First-principles data

| Formula | Symmetry | Case | Theory | Remark | Result | experiment |
|---|---|---|---|---|---|---|
| pentacopper silicide | Cm | Ge<sub>Si</sub> defect, 1 out of 6 | SG4 | doubtful: it includes the strain energy of another functional's geometry | energy of substitution 0.43 eV | - |
| LaInF<sub>6</sub> | Fm-3m | H<sub>i</sub><sup>0</sup> defect, 32 atoms/cell | PBEsol+SOC | - | total spin moment m<sub>s</sub> of the cell 1 Bohr magnetons; maximum magnitude of the site-projected orbital moment 0.000 Bohr magnetons | - |
| MnAu<sub>2</sub>Zn | - | (110) slab, ~9 Å thick, outermost Au replaced by Pd | DFT-HSE06 | - | net spin moment 1.18 μ_B/atom | - |
| La<sub>3</sub>Sb | Pm-3m | Si<sub>Sb</sub> defect, 1 out of 8 | PET-OMAD-S (machine-learned potential) | - | energy of substitution 1.21 eV | - |
| Y2FeCo3Si4 | P-4m2 | neutral Co vacancy (site 3 of 3), 40-atom cell | r²SCAN+rVV10 | - | electronic density of states near the Fermi level (within about 0.4 eV) 0.515 states/eV per atom | - |
| WPt<sub>2</sub>Ge<sub>3</sub> | Pmc2<sub>1</sub> | - | PET-OMAD-S (machine-learned potential) | without LO-TO splitting | maximum zone-center phonon frequency (no LO-TO splitting) 269 cm^-1 | - |
| ordered Sn<sub>0.2</sub>Si<sub>0.8</sub> | Imm2 | Sb<sub>Sn</sub> defect, 1 out of 10 | DFT-r2SCAN | - | cell parameter a 4.005 Å; lattice constant b 20.11 Å; lattice parameter c 5.627 Å; avg. dopant–NN distance (4 neighbors) 2.599 Å; relative change in volume per atom -0.224 % | - |
| ordered Cu<sub>2</sub>GeSTe<sub>1.5</sub>Se<sub>0.5</sub> | P1 | - | DFT-r2SCAN | - | D<sub>calc</sub> 5.581 g/cm3; mean nearest-neighbour distance 2.368 Å; cell parameter a 6.895 Å; lattice constant b 6.897 Å; lattice parameter c 6.956 Å; average distance d<sub>avg</sub> from Se to the 4 nearest atoms 2.414 Å | - |
| monoclinic indium orthovanadate | C2/m | Hg<sub>In</sub> defect (site 1 of 2), 1 out of 4 | EV93 | - | total spin moment m<sub>s</sub> of the cell 0.988 Bohr magnetons; maximum site-projected spin moment 0.151 Bohr magnetons | - |
| RuPt<sub>4</sub>NiGe<sub>4</sub> | Amm2 | - | DFT-r2SCAN | - | electronic density of states near the Fermi level (within about 0.4 eV) 0.454 states/eV per atom | - |
| TaS<sub>2</sub>H | R3m | V<sub>S</sub><sup>0</sup> defect (site 2 of 2), 28-atom cell, chemical potentials of the pure elements | MACE-MPA-0+D3(BJ) (machine-learned potential) | - | E<sub>f</sub> 2.64 eV | - |
| VTiTaC<sub>3</sub> | P3m1 | - | DFT-PBEsol | - | electronic density of states near the Fermi level (within about 0.4 eV) 0.356 states/eV per atom | - |
| Zr2PtNi3Si4 | P-4m2 | neutral Si-on-Pt antisite, 40-atom cell, from the pure elements | DFT-r2SCAN | - | E<sub>f</sub> 1.87 eV | - |
| FeCu<sub>4</sub>Pd<sub>4</sub> | I4/mmm | - | EAM (force field) | - | compression modulus 148 GPa | - |
| trizinc divanadate | Cmce | Re<sub>V</sub> defect, 1 out of 4 | BEEF-vdW | - | calculated largest energy gap near the Fermi level 2.146 eV; calculated electronic gap between occupied and empty levels 0.464 eV | undoped Zn3V2O8 (Cmce): band gap = 2.96 eV (powder, UV-vis absorption edge with integrating sphere) |
| Ga<sub>4</sub>NPAs<sub>2</sub> | I-42m | (100) surface, film 5.3 angstroms in thickness | DFT-r2SCAN | - | surface energy per unit area 1.10 J m-2 | - |
| RhNiCuGa | - | (110) film, about 8 Å thick, with Au for the outermost Cu | DFT-HSE06 | doubtful | electronic density of states near the Fermi level (within about 0.2 eV) 0.318 states/eV per atom | - |
| tetragonal K2MoRbSe4 | I-42m, No. 121 | - | DFT-PBEsol | doubtful: the cell and its end members may not have kept one structure | alloy formation enthalpy from the I-43m parent compounds K<sub>3</sub>MoSe<sub>4</sub> and Rb<sub>3</sub>MoSe<sub>4</sub> 0.569 meV per atom | - |
| Cr5NiS8 | P-1 | - | DFT-PBEsol | not the ground state | net spin moment 0.81 μ_B/atom | - |
| YMoN<sub>3</sub> | Cmcm | - | optPBE-vdW | - | calculated largest energy gap near the Fermi level 0.693 eV; calculated electronic gap between occupied and empty levels 0.693 eV | - |
| CaPd4In2 | - | (100) film, about 12 Å thick (on the ordered crystal's own axes), with Sr for the outermost Ca | HSEsol | - | electronic density of states near the Fermi level (within about 0.2 eV) 0.300 states/eV per atom | - |
| cubic zinc telluride | - | - | HSE03 | - | calculated largest energy gap near the Fermi level 2.098 eV; calculated electronic gap between occupied and empty levels 2.098 eV | band gap = 2.2 eV (cubic, 298 K) |
| V<sub>2</sub>CoNi<sub>2</sub>Si<sub>4</sub> | I4mm | (100) surface, film 3.8 angstroms in thickness | MACE-MPA-0 (machine-learned potential) | - | surface energy per unit area 1.37 J m-2 | - |
| Pt<sub>4</sub>AgCu<sub>5</sub> | P4/mmm | (101) surface, film 5.4 angstroms in thickness | DFT (LDA) | - | work function φ 5.07 eV | - |